Compound & Space group & Case & Functional & Remark & Maximum zone-center phonon frequency (no LO-TO splitting) [cm⁻¹] & lab value \\
\hline
ordered Cd0.5Hg0.5Se & P-4m2 & -4.5% equibiaxial strain in (001), other strain components zero & PET-OMat-S (machine-learned potential) & without LO-TO splitting & 194 & - \\
InAlN2 & P3m1 & - & SevenNet-0 (machine-learned potential) & without LO-TO splitting & 666 & - \\
HfTlAlP2 & P-4m2 & - & DFT-PBEsol & without LO-TO splitting & 328 & - \\
MgBi2TiS6 & R3 & - & PET-OMat-S (machine-learned potential) & without LO-TO splitting & 334 & - \\
ordered Ta0.5Nb0.5N & Imm2 & - & MACE-MPA-0 (machine-learned potential) & without LO-TO splitting & 557 & - \\
Al3As2Sb & P3m1 & under uniaxial strain of +0.75% in the [0001] direction & DFT-PBEsol & without LO-TO splitting & 365 & - \\
K2VNbO6 & Pm & - & MACE-MPA-0 (machine-learned potential) & doubtful; without LO-TO splitting & 882 & - \\
NiSi & Pmmn & -1.5% uniaxial strain along [100] & PET-OMat-S (machine-learned potential) & without LO-TO splitting & 413 & NiSi (Pnma): highest zone-centre phonon 398 cm⁻¹ (film, Raman scattering at room temperature) \\
HgZnTe2 & R3m & +1% biaxial strain in the (0001) plane & rev-vdW-DF2 & without LO-TO splitting & 167 & - \\
Ge3C & P-4m2 & - & DFT (LDA) & without LO-TO splitting & 564 & - \\
In2GaAl3N6 & Cm & - & PET-OMat-S (machine-learned potential) & without LO-TO splitting & 734 & - \\
dipotassium sodium hexafluoroaluminate & Fm-3m & -2.25% equibiaxial strain in (111), other strain components zero & DFT-PBEsol & without LO-TO splitting & 600 & unstrained K2NaAlF6 (Fm-3m): highest zone-centre phonon 590 cm⁻¹ (infrared band) \\